Simulation summary

Ba2InO4 (I4/mmm) by HSE06 → stiffness matrix element C33 173.5 GPa, stiffness matrix element C44 41.98 GPa, ν_VRH 0.292, aggregate compressional wave velocity VP 5.009 km s⁻¹, transverse wave speed cT in a polycrystalline solid 2.715 km s⁻¹, Debye temperature from elastic constants 352.2 K
ScCuV2O7 (C2) by HSE06 → mean bond length between the Cu site and its 4 nearest neighbours 2.178 angstrom
nickel dichloride (NiCl2) (P21/c), lattice fixed to that of PdCl2 by r2SCAN+rVV10 → K0 16 GPa [experiment: unstrained NiCl2 (R-3m): bulk modulus 25.3 GPa]
YRh2P2 (P4/nmm) by PBEsol+DMFT → highest long-lived on-site d-electron moment in the paramagnetic (PM) phase 0.092 Bohr magnetons, maximum instantaneous local moment of a d shell 1.210 Bohr magnetons, quasiparticle mass enhancement 1.062
Lu2NBi (P4/nmm) by r2SCAN → ΔHf -1.44 eV per atom
C32H22O2 (P21/c), pressure: 2 GPa by DD-r2SCANH → calculated band gap Eg 2.74 eV
Ga2Si2P3Br3, freestanding sheet by PBEsol → mean in-plane stiffness (2D Young's modulus) 64.30 N/m
C6N6O3 (P21) by LDA (remark: doubtful) → mh* (harmonic average over directions) 5.309 m₀
D0a MoNi3, +2.4% biaxial strain parallel to (010) by r2SCAN → unit-cell edge length a 4.299 angstrom, b lattice parameter 4.899 angstrom, length of lattice vector c 4.525 angstrom, crystal density 9.482 g/cm3, average distance from each atom to its closest neighbor 2.444 angstrom, shortest Ni–neighbor distance in the first coordination shell 2.438 angstrom [experiment: MoNi3 (Pmmn): a = 4.228, b = 5.064, c = 4.448 Å (diffraction, on the paper's own axes)]
ordered Ga0.5Al0.5As (C2/m), lattice fixed to that of GaAlP2 by PBEsol → K0 109 GPa
Hf3Zr3GaBi2 (P-62m) by HSE06 → electronic DOS in a window of about ±0.2 eV centered on the Fermi energy 0.254 states/eV per atom
LaNb2Si2C (P4/mmm) by r2SCAN+rVV10 (remark: doubtful: it includes the strain energy of another functional's geometry) → ΔHf -0.68 eV per atom